Lattice constant a, by material and method

Dy2O2Se (P-3m1): calculated: GGA-PBEsol 3.793 Å | expt.: 3.832 Å (single crystal, 100 K, single-crystal X-ray diffraction)
CaCo2Ge2 (I4/mmm): calculated: GGA-PBEsol 3.915 Å; GGA-PBE 3.966 Å; r²SCAN 3.935 Å | expt.: 4 Å
Cs2CaH4 (I4/mmm): calculated: HSE 4.607 Å; r²SCAN 4.59 Å | expt.: 4.597 Å (diffraction)
TbPtBi (F-43m): calculated: GGA-PBEsol 6.666 Å | expt.: 6.665 Å (powder X-ray diffraction)